DFT results

Rb3KLi2Fe2F12 (space group R3m)
functional: DFT (r2SCAN)
volume: 14.0 Å³ per atom

antifluorite Mg2Sn (space group Fm-3m), temperature: 300
functional: Boltzmann equation in r²SCAN+rVV10
mean lattice thermal conductivity at 300 K by the Boltzmann equation in r2SCAN: 8.63 W/(m K)
lattice thermal conductivity in its worst direction at 300 K by the Boltzmann equation in r2SCAN: 8.63 W/(m K)
ratio of the best direction's lattice thermal conductivity to the worst's at 300 K by the Boltzmann equation in r2SCAN: 1.00
mean width of the phonons, as a share of their frequency, in r2SCAN with dispersion forces at 300 K: 1.1 %
share of the lattice thermal conductivity that is tunnelling between modes at 300 K by the Boltzmann equation in r2SCAN: 2.18 %
experimental value: thermal conductivity 5.9 W/(m K) (300 K)

LaSbSiO6 (space group P6322)
functional: DFT (r2SCAN)
lattice thermal conductivity in its best direction at 300 K by the Boltzmann equation in r2SCAN: 11.71 W/(m K)

MoAl3 (space group Immm)
functional: DFT (r2SCAN)
volume: 14.9 Å³ per atom
experimental value: MoAl3 (Cm): volume 15.11 Å³/atom (diffraction)

Ta7MnFe8Sb7Te (space group F-43m)
functional: DFT (r2SCAN)
volume: 17.2 Å³ per atom

GdTiMoO6 (space group P212121)
functional: r²SCAN+U
energy of formation: -3.00 eV per atom

Hf3C2N (space group P-3m1), spin-orbit: if heavy
functional: the Boltzmann equation for a metal (r²SCAN, scaled by Ziman's formula, with PBEsol's spin-orbit correction)
phonon-limited resistivity at 77 K by Ziman's formula in r2SCAN, with any correction for spin-orbit coupling: 0.95 μΩ cm

PbLaCoRuO6 (space group Pc)
functional: hybrid DFT (HSE06)
computed band gap: 1.67 eV

Sr2SiO4 (space group Pnma)
functional: hybrid DFT (HSE06)
computed least direct gap: 5.28 eV

TlScZr3Ti4O16 (space group P1)
functional: r²SCANh
volume: 16.4 Å³ per atom

Pb2ZnMoO6 (space group Imm2)
functional: r²SCAN+U
density: 7.94 g/cm³

LiCuO2 (space group C2/m)
functional: DFT (r2SCAN)
volume: 9.3 Å³ per atom

Tl2NiMnO6 (space group R3)
functional: r²SCAN+U
energy of formation: -1.23 eV per atom

MnPt3O8 (space group P2/m)
functional: DFT (r2SCAN)
free path beyond which half of the heat is carried at 300 K by the Boltzmann equation in r2SCAN: 109.1 nm
share of the heat-carrying phonons' scattering that is by four-phonon collisions at 300 K by the Boltzmann equation in r2SCAN: 2.9 %

Bi6WO12 (space group R-3), temperature: 900, bands: hse06, carriers: electrons, doping: 19
functional: phonons at Γ and the response to a field (r²SCAN)
static permittivity, as AMSET was given it: 51.0
polar phonon's effective energy: 55 meV

WO3 (space group P6), temperature: 300
functional: DFT (r2SCAN)
lattice thermal conductivity along c at 300 K by the Boltzmann equation in r2SCAN: 6.62 W/(m K)

triclinic BiNiO3
functional: Boltzmann equation in r²SCAN+U
remark: without scattering by spins
ratio of the best direction's lattice thermal conductivity to the worst's at 300 K by the Boltzmann equation in r2SCAN+U: 1.47
lattice thermal conductivity in its worst direction at 300 K by the Boltzmann equation in r2SCAN+U: 2.62 W/(m K)
mean lattice thermal conductivity in r2SCAN+U at 300 K: 3.18 W/(m K)

Y3Te2Se2 (space group C2/m)
functional: r²SCAN+rVV10
energy of formation: -1.92 eV per atom

Sc3CdO (space group Pm-3m)
functional: DFT (r2SCAN)
bulk modulus: 105 GPa

Ba2Re2O9 (space group P212121), (110)-oriented surface
functional: DFT-PBEsol
surface energy: 0.25 J/m²

Be3P2 (space group P213), temperature: 300, bands: hse06, carriers: electrons, doping: 19
functional: perturbation theory (r²SCAN)
electronic permittivity, as AMSET was given it: 10.6

MnBeB3 (space group P2/m), (111)-oriented surface, no spin
functional: DFT-PBEsol
work function: 4.51 eV

BaRu2O4 (space group Pmmn), (130)-oriented surface
functional: DFT (r2SCAN)
remark: perhaps lowered by a distortion
surface energy: 0.91 J/m²

VW3 (space group Fm-3m)
functional: DFT-PBEsol
density: 16.69 g/cm³
energy above competing phases: -1 meV/atom
states at Fermi level: 0.43 per eV per atom

ZrGeO4 (space group I41/amd), (100)-oriented surface
functional: DFT (r2SCAN)
ionization potential: 7.57 eV

CaGe2 (space group P-3m1), (11-22)-oriented surface
functional: DFT (r2SCAN)
work function: 3.43 eV

HfZrCu (space group P4/nmm), (111)-oriented surface
functional: DFT (r2SCAN)
surface energy: 2.08 J/m²

Y2PtIn8 (space group P4/mmm)
functional: DFT (r2SCAN)
shear modulus: 30 GPa
Young's modulus: 79 GPa

Cs4Si4Te3Se7 (space group Cc)
functional: r²SCAN+rVV10
volume: 36.8 Å³ per atom

Au3ScO6 (space group C2/m)
functional: hybrid DFT (HSE06)
computed band gap: 2.46 eV

WSe2 (space group P-6m2), (0001)-oriented surface
functional: r²SCAN+rVV10
surface energy: 0.19 J/m²

hexagonal CdTe, (11-20)-oriented surface
functional: DFT (r2SCAN)
surface energy: 0.23 J/m²